Simulation summary

According to DFT (PBEsol), Ti₂CN (Pmmn) ([010] axis strained uniaxially by -0.8%) has a volume of 9.5 Å³ per atom.
According to DFT (PBE), NiCoB2 (Pmn21) has a volume of 7.9 Å³ per atom.
At the DFT (PBE) level, Zr₄Mo₅Fe₃ (C2/m) ([010] axis strained uniaxially by +1%) shows a volume of 16.9 Å³ per atom.
At the DFT (PBE) level, Co₃RuGeSi₃ (R3) shows a volume of 11.9 Å³ per atom.
According to DFT-LDA, LiCdAuSn (F-43m) has a volume of 18.0 Å³ per atom.
In experiments on CdS (F-43m), the volume is 24.81 Å³/atom (diffraction). According to PET-OMat-S (machine-learned potential), hawleyite (cadmium sulphide) has a volume of 26.1 Å³ per atom.
At the GFN1-xTB (tight binding) level, ZrSe₂ (zirconium diselenide) (Fm-3m) shows a volume of 23.1 Å³ per atom.
At the PBE+D3 level, RbPbI₂Br (P4/mmm) (under 3 GPa pressure) shows a volume of 42.3 Å³ per atom.
According to DFT (PBE), SbGa₃Al₂N₆ (P3m1) has a volume of 12.3 Å³ per atom.
According to DFT (r2SCAN), La₂BiAlO₆ (P4/mmm) has a volume of 14.1 Å³ per atom.
At the DFT (PBE) level, In₃Cu₅O₄ (C2) (+1.5% (100) biaxial strain) shows a volume of 17.9 Å³ per atom.
Measurements on Fe (Im-3m) find a volume of 11.77 Å³/atom (300 K, diffraction). According to DFT (PBE), bcc Fe (Im-3m) has a volume of 11.4 Å³ per atom.